Simulation summary

## Sc3GaO6 (space group R3)
GGA-PBE results
calculated band gap: 4.33 eV

## Ti₂VFe₃ (space group P3̄m1, trigonal)
LDA results
magnetic moment per atom: 0.09 Bohr magnetons per atom

## AgCuIn₄ (space group I422, tetragonal), Pt incorporated on the Ag sublattice (Pt_Ag), 1 in 4
GGA-PBE results
DOS near EF (about ±0.4 eV): 0.364 states/eV per atom

## lutetium tantalate (space group Pc, monoclinic)
LDA results
calculated lowest direct band-gap energy E_dir: 3.585 eV

## SnGe (space group Imm2, orthorhombic), As incorporated on the Ge sublattice (As_Ge) (site 2 of 5), 10% As
r²SCAN results
DOS near EF (about ±0.4 eV): 0.188 states/eV per atom

## α-germanium monosulfide, two-dimensional crystal, 4 layers
optB86b-vdW results
VBM depth below vacuum: 5.14 eV
experimental value: GeS (orthorhombic (GeS-type, Pnma)): ionisation energy 5.7 eV (photoemission)

## rock salt hafnium nitride (space group Fm3̄m, cubic), neutral N vacancy (V_N), 32-atom cell, Hf-rich
LDA results
formation energy: -0.35 eV

## Zn9Te8Cl (space group Cm), close pair
MACE-MPA-0 (machine-learned potential) results
pairwise interaction energy ΔE_int (positive = repulsive): 0.960 eV